According to PBEsol, CaCl8MgSr2 [Cmmm] (-1% biaxial strain in the (100) plane) has a strain-induced change in total energy of 1.781 meV atom⁻¹ and a mean in-plane normal stress in the tension-positive convention of -0.784 GPa.
At the v2-sregTM level, Cu2HgS2Se2Ti [Fmm2] shows a calculated band gap of 0.30 eV.
At the HSE06+D3(BJ) level, C6H22Br4N2Sn [P-1] (at 2 GPa) shows a calculated minimum direct band gap of 5.332 eV.
According to TM, TaRu [P4/mmm] (+1% biaxial strain in the (100) plane, other dimensions held) has a density of electronic states g(E) within roughly 0.2 eV on either side of the Fermi level of 1.000 states/eV per atom, an average electron speed at the Fermi level of 4.762 10⁵ m/s, a strain-induced change in total energy of 5.596 meV atom⁻¹ and a mean in-plane normal stress in the tension-positive convention of 5.866 GPa.
According to r2SCAN, Cd3MnS3Se [Amm2] has a hole eff. mass (directional harmonic avg.) of 0.378 mₑ, a highest spin moment of any atom of 4.430 μ_B and a median energy of optical excitations of 5.883 eV.
According to PET-OMat-S (machine-learned potential), CdGeN2 [R-3m] has a highest phonon frequency at q = 0 for the cell used in the calculation of 926.2 cm-1.
According to PET-OMAD-S+D3(BJ) (machine-learned potential), Al7As5Sb2 [R3m] has a c44 of 28.70 GPa, a Poisson's ratio (Voigt–Reuss–Hill average) of 0.290, a calculated Vickers hardness (empirical relation) of 4.844 GPa, a longitudinal sound velocity vl (polycrystalline) of 5.193 km/s, a S-wave velocity of the polycrystalline material of 2.826 km/s and a Debye temperature (elastic) of 326.1 K.
According to vdW-DF2, In5AlP5Sb [P3m1] (+2% uniaxial strain along [1-100]) has a strain-induced change in total energy of 2.391 meV atom⁻¹ and a longitudinal stress in uniaxial tension (+) or compression (−) of 1.325 GPa.
According to r2SCAN, CoNi4Si10 [C2/m] (-3% uniaxial strain along [001], other dimensions held) has a density of electronic states g(E) within roughly 0.4 eV on either side of the Fermi level of 0.187 states/eV per atom, a strain-induced change in total energy of 13.24 meV atom⁻¹ and a longitudinal stress in uniaxial tension (+) or compression (−) of -11.22 GPa.
At the WC level, CoNi6Rh [P4/mmm] shows a density of electronic states g(E) within roughly 0.2 eV on either side of the Fermi level of 1.460 states/eV per atom, an electron spin polarization in an energy window around EF of -69.38 % and a highest spin moment of any atom of 1.862 μ_B.
At the DD-PBE0+SOC level, CSe2 [Pnma] shows a calculated band gap of 3.50 eV.
At the MACE-MPA-0 (machine-learned potential) level, C2Ge3Si5 [R3m] shows an E_form of 0.31 eV atom⁻¹.
According to vdW-DF3-opt1, 2H-NbSe2 [P6_3/mmc] (+1% uniaxial strain along [11-20]) has a density of electronic states g(E) within roughly 0.2 eV on either side of the Fermi level of 0.968 states/eV per atom, a strain-induced change in total energy of 0.779 meV atom⁻¹ and a longitudinal stress in uniaxial tension (+) or compression (−) of 1.189 GPa.
According to DD-RSH-CAM, wurtz-stannite AgCd2GaS4 (-4.5% biaxial strain in the (001) plane) has a calculated minimum direct band gap of 2.423 eV. As measured, unstrained AgCd2GaS4 (orthorhombic, Pmn21) has an optical gap of 2.15 eV (300 K).
According to LDA, GaNi6Ti [P4/mmm] (on the lattice of CoNi6Ga) has a density of electronic states g(E) within roughly 0.2 eV on either side of the Fermi level of 0.758 states/eV per atom.
At the PBEsol level, C2Ge2Si3Sn [Cm] (at 1.5 GPa) shows a volume per atom of 15.7 A^3/atom.
According to PET-OMat-S (machine-learned potential), Bi3O16SbV4 [P2] (+1.6% biaxial strain in the (100) plane) has a volume per atom of 14.1 A^3/atom.
According to PBEsol+SOC, FeNi2Ti [I4/mmm] has a density of electronic states g(E) within roughly 0.2 eV on either side of the Fermi level of 0.688 states/eV per atom, a highest spin moment of any atom of 2.101 μ_B and a largest absolute orbital contribution to an atom's magnetic moment of 0.062 μ_B.
According to r2SCAN+rVV10, W2Ta3Ni [P4/mmm] has a volume per atom of 15.9 A^3/atom.
At the HISS+SOC level, BaCaTaNbO6 [F-43m] (+2% uniaxial strain along [001]) shows a density of electronic states g(E) within roughly 0.2 eV on either side of the Fermi level of 0.229 states/eV per atom, a strain-induced change in total energy of 4.570 meV atom⁻¹ and a longitudinal stress in uniaxial tension (+) or compression (−) of 5.735 GPa.
At the r2SCAN level, Ag5BiO5 [C2/m] (+1.6% biaxial strain in the (001) plane, other dimensions held) shows a calculated band gap of 0.00 eV.
At the LDA level, Au3Ni5Sn4Zr4 [P-43m] (remark: doubtful: it includes the strain energy of another functional's geometry) shows an E_form of -0.38 eV atom⁻¹.
At the r2SCAN+D3(BJ) level, C16H4Cl4N4 [P-1] (remark: doubtful) shows a hole eff. mass (directional harmonic avg.) of 1.419 mₑ.
At the PBEsol level, As3CsMgZn3 [Pmm2] (on the lattice of CsCdZn3As3) shows a threshold energy for strong absorption (10 per micrometer) of 1.876 eV, a spectral reflectance at 589 nm of 41.34 %, a real part of the complex refractive index at 589 nm of 4.438, an extinction coefficient k at 589 nm of 0.828, a real part of the complex refractive index at 193 nm of 0.896 and an extinction coefficient k at 193 nm of 1.959.
According to GLLB-SC, AlGa3N4 [P3m1] (-1.6% uniaxial strain along [0001]) has an electron band mass of 0.23 mₑ.
According to r2SCAN, Ag3NbPdPt [Pm] (Pm order) has a unit cell dimension a of 3.993 Å, a cell length b of 3.806 Å, a c-axis length of 6.795 Å, a ρ of 12.07 g/cc and a mean nearest-neighbour (NN) spacing of 2.748 Å.
At the HSE06+D3 level, C2N4O4Te3 [C2/c] (at 1.5 GPa) shows a volume per atom of 16.7 A^3/atom.
According to SevenNet-0 (machine-learned potential), C6GeSi3 [Cm] (+2.4% uniaxial strain along [100]) has a strain-induced change in total energy of 5.247 meV atom⁻¹ and a longitudinal stress in uniaxial tension (+) or compression (−) of 7.261 GPa.
According to HSE06, C9Fe3O9Te2 [P-1] has a calculated band gap of 2.54 eV.
According to PET-OMat-S (machine-learned potential), Cu2NiSn [P4/nmm] has an E_form of -0.05 eV atom⁻¹. When Cu2NiSn (alloy, Fm-3m) is measured, the formation enthalpy is -56.39 kJ/mol (298 K, tin solution drop calorimetry).
At the GFN1-xTB (tight binding) level, B3InN4 [Amm2] (+0.75% biaxial strain in the (010) plane) (remark: doubtful: it relaxed to a cell whose proportions differ from the given one's by over 8%) shows a calculated band gap of 0.00 eV.
According to rMS-RPBEl, Pt2Ag [I4/mmm] has an E_form of 0.04 eV atom⁻¹.